compound; symmetry; case; method; remark; result; observed
Ag3AsSe3; R3c; -1% biaxial strain in the (0001) plane; r²SCAN+D4; -; CBM effective mass 0.39 m_e; -
hexagonal ordered Hf₀.₅Zr₀.₅Mn₂; P6₃mc, No. 186; magnetic ordering: ferromagnetic; DFT-PBE; -; "average DOS within approximately ±0.4 eV of the Fermi level 1.215 states/eV per atom; spin polarization P close to the Fermi level 18.23 %; max. atomic spin moment m_s 1.272 μ_B"; -
monoclinic In₃GaP₂As₂; Cm, No. 8; +0.5% [010] uniaxial strain; MACE-MPA-0 (machine-learned potential); -; "strain-induced change in total energy 0.145 meV atom⁻¹; uniaxial tensile stress (negative in compression) 0.348 GPa"; -
cubic HfTa₃C₄; Pm-3m, No. 221; under an applied pressure of 5 GPa; PET-OMAD-S (machine-learned potential); without LO-TO splitting; highest-frequency Γ mode without LO–TO splitting 675 cm⁻¹; -
Pt₃Te₂; -; isolated sheet; rSCAN; -; WF 4.09 eV; -
NiPt; R-3m; -; LAK; -; "average DOS within approximately ±0.2 eV of the Fermi level 0.390 states/eV per atom; ⟨v_F⟩ 7.294 10⁵ m/s; spin polarization P close to the Fermi level -16.83 %; max. atomic spin moment m_s 1.094 μ_B"; Ni0.5Pt0.5 (alloy, Fm-3m): ordered moment = 0.28 μB (for Ni, magnetic diffuse neutron scattering)
zinc blende ZnSe; -; -; SCAN; -; "Hill-averaged shear modulus G_H 30.26 GPa; Young's modulus E in the Hill approximation 78.99 GPa; elastic stiffness coefficient c11 96.59 GPa; elastic stiffness coefficient c12 53.20 GPa; elastic stiffness coefficient c44 37.81 GPa"; shear modulus = 29.1 GPa, Young's modulus = 70 GPa (polycrystal, CVD), C11 = 85.7 GPa (cubic), C12 = 52.4 GPa (zinc blende), C44 = 44.1 GPa (cubic ZnS structure)
orthorhombic scandium orthotantalate (ScTaO₄); Cmmm, No. 65; -; DFT-PBEsol; without LO-TO splitting; highest-frequency Γ mode without LO–TO splitting 813 cm⁻¹; -
hexagonal ordered MnSe₀.₅Te₀.₅; P-6m2, No. 187; -; DFT-PBE; not the ground state; net magnetization 2.10 Bohr magnetons per atom; -
tetragonal HfPbSi₂O₈; I-4m2, No. 119; -; MACE-MPA-0 (machine-learned potential); -; cell volume per atom 11.6 Å³ per atom; -
trigonal MgCd₃Sn₂O₆; P3m1, No. 156; using the MgCd₃Zn₂O₆ cell parameters; revTPSS; -; average DOS within approximately ±0.4 eV of the Fermi level 0.153 states/eV per atom; -
trigonal GeSi₅C₆; P3m1, No. 156; -; DFT-PBE; -; calculated smallest valence-to-conduction band gap at the same k-point 3.111 eV; -
WSeTe; -; isolated sheet, +6% uniaxial strain along the shortest lattice vector; PW91; -; WF 4.91 eV; -
trigonal ordered W₀.₂₅Mo₀.₇₅N; P-3m1, No. 164; (0001) in-plane biaxial strain of +3%; DFT-PBE; -; "average DOS within approximately ±0.2 eV of the Fermi level 0.421 states/eV per atom; strain-induced change in total energy 35.42 meV atom⁻¹; direction-averaged in-plane stress σ_ip (positive for tension) 18.23 GPa"; -
TiCoGe; P-62m; +2.4% biaxial strain in the (11-20) plane; DFT-PBE; -; "lattice parameter a 6.252 Å; unit cell dimension c 3.847 Å; density 7.024 g/cm^3; average nearest-neighbor distance 2.475 Å; shortest bond length from Co to its first coordination sphere 2.375 Å; longest Co–X distance (X = first-shell neighbor) 3.073 Å"; unstrained TiCoGe (Fe2P type, P-62m): a = 6.222, c = 3.728 Å
tetragonal BaPtSi₃; I4mm, No. 107; -1% [001] uniaxial strain; DFT-PBEsol; -; cell volume per atom 19.1 Å³ per atom; -